First-principles data

| Compound | Space group | Functional | Remark | Result | expt. |
|---|---|---|---|---|---|
| NdAgP₄O₁₂ | No. 14 | r2SCAN shifted to the HSE06 gap | 4f levels left out | onset of direct absorption at 1 per μm 6.98 eV; computed onset above band gap 1.25 eV; onset of direct absorption at 10 per μm 8.16 eV; direct absorption at 589 nm 0.00 per μm; efficiency of an ideal solar cell 0.5 μm thick by direct absorption 0.0 % | - |
| Ti2CrB2 | P4/mbm | DFT (r2SCAN) | metallic, and in good metals electrons carry most of the heat | bulk over shear modulus 1.16; longitudinal sound speed 9.27 km/s; transverse sound speed 5.87 km/s; mean sound speed 6.46 km/s; Debye temperature 871 K; minimum lattice thermal conductivity 2.4 W/(m K) | - |
| BaNi | No. 194 | r2SCAN+rVV10 | - | computed band gap 0.00 eV | - |
| CsNa₂CrS₄ | No. 121 | r2SCAN+rVV10 | - | distance to the next valence band of its spin 0.75 eV | - |
| Gd₄GeI₆ | No. 15 | r2SCAN+rVV10 | - | energy of formation -1.47 eV per atom | - |
| GdFeO3 | Pnma | hybrid DFT (HSE06) | - | computed least direct gap 3.65 eV | band gap 2.18 eV (powder, UV-vis diffuse reflectance) |
| graftonite Fe₃(PO₄)₂ | - | hybrid DFT (HSE06) | - | sizes of the largest moments within atomic spheres (Fe) 3.41 μB | - |
| CaSn4Te5 | I4/mmm | r2SCAN shifted to the HSE06 gap+SOC | - | computed onset above band gap 0.05 eV; onset of direct absorption at 10 per μm 0.83 eV; direct absorption at 589 nm 90 per μm; efficiency of an ideal solar cell 0.5 μm thick by direct absorption 5.4 % | - |